First-principles data

Experiment gives GaN (P63mc) a thermal conductivity of 200 W/(m K) (approximate), a thermal conductivity of 2 W/(cm K) (single crystal, 1e+18 carriers per cm³, in the basal plane, 298 K, n-type, laser flash) and a thermal conductivity of 2 W/(cm K) (single crystal, 1e+18 carriers per cm³, along c, 298 K, n-type, laser flash). GaN was studied in r²SCAN, where its directionally averaged lattice thermal conductivity κL at 300 K equals 232.7 W/mK, its phonon thermal conductivity perpendicular to the c-axis at 300 K equals 231.0 W/mK, its κL,c(300 K) equals 236.1 W/mK and its orientation-averaged phonon thermal conductivity at 300 K for isotopically pure material equals 320.2 W/mK.

Experimentally, unstrained ZnS (phase not stated) has a thermal conductivity of 0.27 W/(cm K) (300 K, pulse method). Experimentally, unstrained ZnS (wurtzite, P63mc) has a thermal conductivity of 27 W/(m K) (in the basal plane). Experimentally, unstrained ZnS (zincblende, F-43m) has a thermal conductivity of 26.4 W/(m K) (273 K, natural mineral). Within r²SCAN, wurtzite ZnS in No. 186 (shear strain of +2.25% between the [0001] and [112̄0] directions) is found to have a directionally averaged lattice thermal conductivity κL at 300 K of 33.92 W/mK, a phonon thermal conductivity perpendicular to the c-axis at 300 K of 33.32 W/mK, a κL,c(300 K) of 35.13 W/mK and an orientation-averaged phonon thermal conductivity at 300 K for isotopically pure material of 37.42 W/mK.

Within PET-OMat-S (machine-learned potential), Mg2STe in P3m1 is found to have a directionally averaged lattice thermal conductivity κL at 300 K of 8.310 W/mK, a phonon thermal conductivity perpendicular to the c-axis at 300 K of 9.043 W/mK, a κL,c(300 K) of 6.845 W/mK and an orientation-averaged phonon thermal conductivity at 300 K for isotopically pure material of 8.679 W/mK.

Within PET-OMat-S (machine-learned potential), K4CdAs2 in R-3m is found to have a directionally averaged lattice thermal conductivity κL at 300 K of 0.728 W/mK, a phonon thermal conductivity perpendicular to the c-axis at 300 K of 0.780 W/mK, a κL,c(300 K) of 0.624 W/mK and an orientation-averaged phonon thermal conductivity at 300 K for isotopically pure material of 0.729 W/mK.

Within GGA-PBEsol, CaAgAsO4 in Cmcm (remark: doubtful) is found to have a directionally averaged lattice thermal conductivity κL at 300 K of 2.689 W/mK and an orientation-averaged phonon thermal conductivity at 300 K for isotopically pure material of 2.695 W/mK.

As measured, Zn0.5Cd0.5Te (alloy, F-43m) has a thermal conductivity of 2.473 W/(m K) (295 K, photopyroelectric diffusivity and effusivity). ordered Zn₀.₅Cd₀.₅Te in No. 115 (superlattice period 1 + 1) was studied in GGA-PBEsol, where its directionally averaged lattice thermal conductivity κL at 300 K equals 6.455 W/mK, its phonon thermal conductivity perpendicular to the c-axis at 300 K equals 6.677 W/mK, its κL,c(300 K) equals 6.011 W/mK and its orientation-averaged phonon thermal conductivity at 300 K for isotopically pure material equals 6.615 W/mK.

gamma-P₃N₅ in No. 44 (external pressure of 8 GPa) was studied in PET-OMat-S (machine-learned potential), where its directionally averaged lattice thermal conductivity κL at 300 K equals 88.29 W/mK and its orientation-averaged phonon thermal conductivity at 300 K for isotopically pure material equals 88.49 W/mK.

In the lab, BaO (Fm-3m) at ambient pressure shows a thermal conductivity of 3 W/(m K) (ceramic, 298 K) and a thermal conductivity of 2.3 W/(m K) (300 K). Within GGA-PBEsol, BaO in P63/mmc (at 2 GPa) (remark: doubtful: two programs disagree under PBEsol) is found to have a directionally averaged lattice thermal conductivity κL at 300 K of 6.390 W/mK, a phonon thermal conductivity perpendicular to the c-axis at 300 K of 5.385 W/mK, a κL,c(300 K) of 8.401 W/mK and an orientation-averaged phonon thermal conductivity at 300 K for isotopically pure material of 6.406 W/mK.

SiSe₂ in No. 122 was studied in r²SCAN, where its directionally averaged lattice thermal conductivity κL at 300 K equals 6.708 W/mK, its phonon thermal conductivity perpendicular to the c-axis at 300 K equals 6.114 W/mK, its κL,c(300 K) equals 7.897 W/mK and its orientation-averaged phonon thermal conductivity at 300 K for isotopically pure material equals 7.031 W/mK.

Mg5ZnO6 in P-6m2 (at 8 GPa) was studied in r²SCAN, where its directionally averaged lattice thermal conductivity κL at 300 K equals 39.67 W/mK, its phonon thermal conductivity perpendicular to the c-axis at 300 K equals 38.11 W/mK, its κL,c(300 K) equals 42.80 W/mK and its orientation-averaged phonon thermal conductivity at 300 K for isotopically pure material equals 41.88 W/mK.

In experiments on Ge (Fd-3m), the thermal conductivity is 58 W/(m K) (300 K). Within PET-OMAD-S (machine-learned potential), Ge is found to have a directionally averaged lattice thermal conductivity κL at 300 K of 41.63 W/mK and an orientation-averaged phonon thermal conductivity at 300 K for isotopically pure material of 45.92 W/mK.

CaCN2 in P63/mmc was studied in GGA-PBEsol (remark: doubtful), where its directionally averaged lattice thermal conductivity κL at 300 K equals 16.02 W/mK, its phonon thermal conductivity perpendicular to the c-axis at 300 K equals 16.42 W/mK, its κL,c(300 K) equals 15.23 W/mK and its orientation-averaged phonon thermal conductivity at 300 K for isotopically pure material equals 16.24 W/mK.

AlBN₂ in No. 160 (external pressure of 15 GPa) was studied in PET-MAD-S 1.6 (machine-learned potential), where its directionally averaged lattice thermal conductivity κL at 300 K equals 99.95 W/mK, its phonon thermal conductivity perpendicular to the c-axis at 300 K equals 115.1 W/mK, its κL,c(300 K) equals 69.67 W/mK and its orientation-averaged phonon thermal conductivity at 300 K for isotopically pure material equals 102.8 W/mK.

Ga2Al2PBi3 in Amm2 was studied in GGA-PBEsol (remark: doubtful: two programs disagree under PBEsol; metallic, and in good metals electrons carry most of the heat; the lattice part leaves out scattering by electrons, so may be too high), where its directionally averaged lattice thermal conductivity κL at 300 K equals 4.642 W/mK and its orientation-averaged phonon thermal conductivity at 300 K for isotopically pure material equals 4.659 W/mK.

Within PET-OMat-S (machine-learned potential), InGaZnO₄ in No. 160 ((0001) in-plane biaxial strain of -2%) is found to have a directionally averaged lattice thermal conductivity κL at 300 K of 19.23 W/mK, a phonon thermal conductivity perpendicular to the c-axis at 300 K of 23.40 W/mK, a κL,c(300 K) of 10.88 W/mK and an orientation-averaged phonon thermal conductivity at 300 K for isotopically pure material of 19.74 W/mK.

Within r²SCAN, HfTiSi₂O₈ in No. 21 (uniaxially strained by -2.25% along [010]) (remark: doubtful: two programs disagree under PBEsol) is found to have a directionally averaged lattice thermal conductivity κL at 300 K of 4.702 W/mK and an orientation-averaged phonon thermal conductivity at 300 K for isotopically pure material of 4.708 W/mK.

Within PET-OMat-S+D3(BJ) (machine-learned potential), 2H-ScCuO2 in P63/mmc (at 5 GPa) is found to have a directionally averaged lattice thermal conductivity κL at 300 K of 15.80 W/mK, a phonon thermal conductivity perpendicular to the c-axis at 300 K of 15.69 W/mK, a κL,c(300 K) of 16.03 W/mK and an orientation-averaged phonon thermal conductivity at 300 K for isotopically pure material of 16.07 W/mK.

Within PET-OMat-S (machine-learned potential), GeS₂ in No. 122 (external pressure of 4 GPa) is found to have a directionally averaged lattice thermal conductivity κL at 300 K of 5.366 W/mK, a phonon thermal conductivity perpendicular to the c-axis at 300 K of 4.159 W/mK, a κL,c(300 K) of 7.781 W/mK and an orientation-averaged phonon thermal conductivity at 300 K for isotopically pure material of 5.558 W/mK.

In experiments on ZnGa2O4 (Fd-3m) at ambient pressure, the thermal conductivity is 22.1 W/(m K) (single crystal, 295 K, laser flash diffusivity). spinel ZnGa₂O₄ in No. 227 (external pressure of 6 GPa) was studied in r²SCAN, where its directionally averaged lattice thermal conductivity κL at 300 K equals 32.36 W/mK and its orientation-averaged phonon thermal conductivity at 300 K for isotopically pure material equals 33.00 W/mK.

Experimentally, unstrained ZnAl2O4 (Fd-3m) has a thermal conductivity of 27.3 W/(m K) (ceramic, 97.0% dense, xenon flash). Within PET-MAD-S 1.6 (machine-learned potential), ZnAl₂O₄ spinel in No. 227 ((001) in-plane biaxial strain of -1%) is found to have a directionally averaged lattice thermal conductivity κL at 300 K of 27.75 W/mK, a phonon thermal conductivity perpendicular to the c-axis at 300 K of 28.45 W/mK, a κL,c(300 K) of 26.35 W/mK and an orientation-averaged phonon thermal conductivity at 300 K for isotopically pure material of 28.62 W/mK.

CdCN₂ in No. 166 was studied in PET-OMAD-S (machine-learned potential), where its directionally averaged lattice thermal conductivity κL at 300 K equals 5.017 W/mK, its phonon thermal conductivity perpendicular to the c-axis at 300 K equals 4.735 W/mK, its κL,c(300 K) equals 5.582 W/mK and its orientation-averaged phonon thermal conductivity at 300 K for isotopically pure material equals 5.053 W/mK.

Within r²SCAN, MgS in F-43m is found to have a directionally averaged lattice thermal conductivity κL at 300 K of 44.27 W/mK and an orientation-averaged phonon thermal conductivity at 300 K for isotopically pure material of 47.00 W/mK.

hexagonal InGaO₃ ((112̄0) in-plane biaxial strain of -0.8%) was studied in PET-OMat-S (machine-learned potential), where its directionally averaged lattice thermal conductivity κL at 300 K equals 16.73 W/mK, its phonon thermal conductivity perpendicular to the c-axis at 300 K equals 18.69 W/mK, its κL,c(300 K) equals 12.82 W/mK and its orientation-averaged phonon thermal conductivity at 300 K for isotopically pure material equals 16.80 W/mK.

Within PET-OMat-S (machine-learned potential), MgMoN2 in P63/mmc (-1% uniaxial strain along [0001]) is found to have a directionally averaged lattice thermal conductivity κL at 300 K of 54.15 W/mK, a phonon thermal conductivity perpendicular to the c-axis at 300 K of 66.92 W/mK, a κL,c(300 K) of 28.61 W/mK and an orientation-averaged phonon thermal conductivity at 300 K for isotopically pure material of 65.80 W/mK.

Within PET-OMAD-S (machine-learned potential), InGaAlP₃ in No. 156 ((0001) in-plane biaxial strain of +1.5%) is found to have a directionally averaged lattice thermal conductivity κL at 300 K of 29.09 W/mK, a phonon thermal conductivity perpendicular to the c-axis at 300 K of 33.48 W/mK, a κL,c(300 K) of 20.31 W/mK and an orientation-averaged phonon thermal conductivity at 300 K for isotopically pure material of 29.47 W/mK.

In experiments on GaAs (F-43m), the thermal conductivity is 46 W/(m K) (typical value). Within PET-OMAD-S (machine-learned potential), SC16 GaAs in Pa-3 is found to have a directionally averaged lattice thermal conductivity κL at 300 K of 10.45 W/mK and an orientation-averaged phonon thermal conductivity at 300 K for isotopically pure material of 10.49 W/mK.

As measured, GaSb (F-43m) has a thermal conductivity of 0.35 W/(cm K) (cubic, 298 K). GaSb was studied in r²SCAN, where its directionally averaged lattice thermal conductivity κL at 300 K equals 38.06 W/mK and its orientation-averaged phonon thermal conductivity at 300 K for isotopically pure material equals 39.05 W/mK.

zincblende Si₀.₅Ge₀.₅ in No. 216 was studied in PET-MAD-S 1.6 (machine-learned potential), where its directionally averaged lattice thermal conductivity κL at 300 K equals 133.1 W/mK and its orientation-averaged phonon thermal conductivity at 300 K for isotopically pure material equals 189.1 W/mK.

In the lab, MoTe2 (P63/mmc) shows a thermal conductivity of 19 W/(m K) (single crystal, in the basal plane, 300 K, beam-offset TDTR). MoTe2 in P63mc was studied in r2SCAN+rVV10, where its directionally averaged lattice thermal conductivity κL at 300 K equals 17.07 W/mK, its phonon thermal conductivity perpendicular to the c-axis at 300 K equals 25.11 W/mK and its orientation-averaged phonon thermal conductivity at 300 K for isotopically pure material equals 18.26 W/mK.

spinel Hf₃N₄ was studied in r²SCAN (remark: doubtful), where its directionally averaged lattice thermal conductivity κL at 300 K equals 12.84 W/mK and its orientation-averaged phonon thermal conductivity at 300 K for isotopically pure material equals 12.90 W/mK.

As measured, BeO (P63mc) has a thermal conductivity of 250 W/(m K) (substrate). zincblende BeO was studied in PET-OMat-S (machine-learned potential), where its directionally averaged lattice thermal conductivity κL at 300 K equals 326.0 W/mK and its orientation-averaged phonon thermal conductivity at 300 K for isotopically pure material equals 333.7 W/mK.

Within r²SCAN, CaSe in F-43m is found to have a directionally averaged lattice thermal conductivity κL at 300 K of 8.215 W/mK and an orientation-averaged phonon thermal conductivity at 300 K for isotopically pure material of 8.473 W/mK.